Calculated properties

rutile SnO2 [P42/mnm], +0.8% uniaxial strain along [110] by PBEsol => volume per atom 12.2 Å3/atom [expt.: unstrained SnO2 (P42/mnm): volume = 11.92 Å³/atom (diffraction)]
monoclinic tellurium disulfide [No. 5] by HSE06+D3 => lowest optical-branch frequency at the BZ center (negative for an imaginary mode) 108.5 cm⁻¹
InSbTeSSe [Pm] by SCAN+rVV10 (remark: doubtful: the cell and its end members may not have kept one structure) => enthalpy of mixing ΔH_mix from the P21/m end members InSbS2Se and InSbTe2Se 59.85 meV/atom
tetragonal IrRhPt10 [No. 139], under an applied pressure of 3 GPa by r2SCAN+SOC => volume per atom 14.9 Å3/atom
orthorhombic CdZn5O6 [No. 21] by r2SCAN => computed E_gap 0.83 eV
tetragonal Zr2TiNbGe2 [No. 115] by PET-OMat-S (machine-learned potential) => volume per atom 18.5 Å3/atom
TiNbRu3Ga [Amm2], +3% uniaxial strain along [001], other dimensions held by PBEsol => density of electronic states g(E) within roughly 0.2 eV on either side of the Fermi level 0.204 states/eV per atom, E(ε) − E(0) 14.34 meV/atom, axial stress under uniaxial loading (tensile positive) 10.35 GPa
orthorhombic Ca2PdNiZn [No. 44], +1.5% (001) biaxial strain by HSE06 => density of electronic states g(E) within roughly 0.2 eV on either side of the Fermi level 0.353 states/eV per atom, E(ε) − E(0) 2.711 meV/atom, direction-averaged in-plane stress σ_ip (positive for tension) 1.341 GPa
cubic Fe3Ge [No. 225] by optB88-vdW => magnetization M 1.29 Bohr magnetons per atom [expt.: saturation moment per atom = 1.323 μB (saturation magnetisation)]
tetragonal Cs2AsF5 [No. 107] by HSE06 (remark: without LO-TO splitting) => highest Γ-point phonon frequency 618 cm⁻¹
beta-bismuth tetratitanate, -2% (001) biaxial strain by HSE06 => longest Bi bond length in the first coordination shell 2.428 Å, strain perpendicular to the (001) plane 1.982 %
monoclinic B5P2AsBi2 [No. 5], under an applied pressure of 5 GPa by r2SCAN => lattice parameter along the a axis 10.88 Å, b 4.888 Å, cell length c 7.690 Å, density 6.960 g/cm3, average nearest-neighbor distance ⟨d_NN⟩ 2.029 Å, distance from bismuth to the closest atom in its first coordination shell 2.288 Å
tetragonal K2SrMgP2 [No. 115] by r2SCAN (remark: doubtful) => reciprocal of the direction-averaged inverse hole effective mass 4.397 m_e
tetragonal RbKHgO2 [No. 107] by r2SCAN => lowest optical-branch frequency at the BZ center (negative for an imaginary mode) 63.92 cm⁻¹, directionally averaged lattice thermal conductivity κ_L at room temperature 1.823 W/m·K, in-plane (⊥ c) lattice thermal conductivity at room temperature 1.611 W/m·K, lattice thermal conductivity in the c direction at room temperature 2.248 W/m·K, directionally averaged lattice thermal conductivity at room temperature without isotope scattering 1.829 W/m·K
orthorhombic CaScZn4 [No. 47], -2% (001) biaxial strain by r2SCAN+D3(BJ) => density of electronic states g(E) within roughly 0.2 eV on either side of the Fermi level 0.478 states/eV per atom, E(ε) − E(0) 6.589 meV/atom, direction-averaged in-plane stress σ_ip (positive for tension) -2.984 GPa
orthorhombic ordered Ti0.5Zr0.5Ni [No. 38] by vdW-DF3-opt1 => density of electronic states g(E) within roughly 0.2 eV on either side of the Fermi level 0.719 states/eV per atom, average v_F 2.513 10⁵ m/s
trigonal CoNiCuAl2 [No. 156] by EAM (force field) => volume per atom 14.9 Å3/atom
FrYSe2 [R-3m], +1.6% uniaxial strain along [11-20], other dimensions held by mBEEF => E(ε) − E(0) 1.440 meV/atom, axial stress under uniaxial loading (tensile positive) 1.044 GPa
orthorhombic Sr2CdBi2 [No. 36] by PBEsol (remark: without LO-TO splitting) => highest Γ-point phonon frequency 146 cm⁻¹
tetragonal La2AgAl7 [No. 99] by PBEsol (remark: doubtful: the average over energy may be far from the value at the Fermi level itself, and can even change the other way) => density of electronic states g(E) within roughly 0.2 eV on either side of the Fermi level 0.381 states/eV per atom
trigonal Hf4VS6Se4 [No. 156], fixed Hf4ZrS6Se4 cell by HSE06+D3(BJ) (remark: doubtful: the run may have ended in a false, metastable or unconverged electronic or spin state) => computed E_gap 0.00 eV
tetragonal In2AlP2As [No. 119], under an applied pressure of 3 GPa by PET-OMAD-S (machine-learned potential) => directionally averaged lattice thermal conductivity κ_L at room temperature 15.03 W/m·K, in-plane (⊥ c) lattice thermal conductivity at room temperature 17.39 W/m·K, directionally averaged lattice thermal conductivity at room temperature without isotope scattering 15.05 W/m·K
orthorhombic TiGaSi [No. 63] by CHGNet 0.3.0 (machine-learned potential) (remark: without LO-TO splitting) => highest Γ-point phonon frequency 352 cm⁻¹
SnPb4Se2Te3 [R3m] by PET-OMAD-S (machine-learned potential) (remark: without LO-TO splitting) => highest Γ-point phonon frequency 141 cm⁻¹